DFT results

[DFT (r2SCAN)] CaPdH (space group Cmcm, no. 63): volume = 15.9 Å³/atom
[r2SCAN+rVV10] BaBiI (space group I4/mmm, no. 139): volume = 38.5 Å³/atom
[r2SCAN+rVV10] LiAlH4 (space group I41/a): volume = 8.8 Å³/atom; vs lab value: LiAlH4 (P21/c): volume = 11.47 Å³/atom (diffraction)
[DFT (r2SCAN)] ZrSnN2 (space group R-3m, no. 166): volume = 14.2 Å³/atom
[r2SCAN+rVV10] millerite-type nickel selenide: volume = 15.7 Å³/atom; vs lab value: NiSe (P63/mmc): volume = 15.51 Å³/atom (diffraction)
[DFT (r2SCAN)] RbCaLu(CN2)F4 (space group Pnma, no. 62): volume = 17.3 Å³/atom
[DFT (r2SCAN)] Na2RhH3 (space group Immm, no. 71): volume = 11.6 Å³/atom
[DFT (r2SCAN)] RbPt3Al4 (space group P4/mmm, no. 123): volume = 21.2 Å³/atom
[DFT-PBE] LiScRhSn (space group F-43m, no. 216): volume = 17.0 Å³/atom
[DFT-PBEsol] Li2WO4·H2O (space group P1, no. 1): volume = 12.2 Å³/atom
[DFT (r2SCAN)] β-LiSn (space group I41/amd): volume = 21.2 Å³/atom; vs lab value: LiSn (P2/m): volume = 20.53 Å³/atom (diffraction)
[r2SCAN+rVV10] K3Na5Ti4O12 (space group P1): volume = 13.8 Å³/atom
[DFT (r2SCAN)] NaAl(PO4)F (space group C2/c, no. 15): volume = 10.2 Å³/atom; vs lab value: volume = 10.22 Å³/atom (diffraction)
[HSE06+D3] Sb2O2ClF (space group Cm, no. 8): volume = 19.5 Å³/atom
[r2SCAN+rVV10] ordered Rb0.5K0.5Cl (space group Fm-3m, no. 225): volume = 27.8 Å³/atom
[r2SCAN+rVV10] Cu2ThTe3 (space group Cmcm, no. 63): volume = 25.1 Å³/atom
[r2SCAN+rVV10] 1212-type TlBa2YCu2O7: volume = 14.1 Å³/atom
[r2SCAN+rVV10] water (H2O) (space group P42nm, no. 102): volume = 6.1 Å³/atom; vs lab value: H2O (R-3): volume = 8.32 Å³/atom (diffraction)
[DFT (r2SCAN)] RbPb4Bi3 (space group R-3m, no. 166): volume = 36.1 Å³/atom
[DFT (r2SCAN)] NaZnP (space group P-6m2, no. 187): volume = 20.6 Å³/atom
[DFT (r2SCAN)] KAl(CN2)2 (space group I-42d, no. 122): volume = 15.7 Å³/atom
[DFT (r2SCAN)] ordered Rb0.5Na0.5Br (space group R-3m, no. 166): volume = 33.3 Å³/atom
[r2SCAN+rVV10] Na2PtS2 (space group Cmc21, no. 36): volume = 19.6 Å³/atom
[r2SCAN+rVV10] potassium tetrafluorobromate (KBrF4) (space group I4/mcm, no. 140): volume = 17.0 Å³/atom; vs lab value: volume = 17.61 Å³/atom (diffraction)